DFT results

- Bi2Mn3O8F2 (C2/m): DFT-r2SCAN largest atomic moment 2.50 μB, magnetisation 0.00 T, lead of parallel spins over the best other order -4 meV per magnetic atom
- SnTe (R3m): optB86b-vdW formation energy -0.30 eV per atom [measured: SnTe (cubic, Fm-3m): formation enthalpy = -61.1 kJ/mol]
- CrTiTaO6 (P42nm, #102): r2SCAN+U formation energy -3.02 eV per atom
- lithium oxide (Li2O) (P21/m, #11): a learned potential, on a structure that the potential relaxed and DFT didn't volume by a learned potential, on a structure that it relaxed and DFT didn't 7.82 Å³ per atom, formation energy by a learned potential, on a structure that it relaxed and DFT didn't -2.003 eV per atom, energy above rivals by a learned potential, on a structure that it relaxed and DFT didn't 88 meV per atom [measured: Li2O (Fm-3m): volume = 8.22 Å³/atom (diffraction); Li2O (cubic, Fm-3m): formation enthalpy = -597.9 kJ/mol (298.15 K)]
- rubidium hexafluorobismuthate (RbBiF6) (R-3, #148): DFT-r2SCAN electronic permittivity by r2SCAN 2.29
- YCuZn (Pnma): DFT-r2SCAN formation energy -0.35 eV per atom
- Cs2KP (P63/mmc, #194): r2SCAN, of the electrons alone, at long wavelengths refractive index 2.570, birefringence 0.029
- germanium diphosphide (GeP2) (P-421m, #113): DFT-r2SCAN density 3.43 g/cm³, cohesive energy 3.56 eV/atom
- KMoN2F4 (Cm, #8): r2SCAN+U volume 15.8 Å³ per atom
- Tm3Pd4Zn4 (Immm, #71): DFT-PBE (remark: 4f moments left out) net magnetic moment 0.00 μB per atom
- BaNiO2 (R-3m): r2SCAN+U volume 14.0 Å³ per atom [measured: BaNiO2 (Cmcm): volume = 15.66 Å³/atom (diffraction)]
- BaRhPt3Au (P-6m2, #187): DFT-r2SCAN formation energy -0.45 eV per atom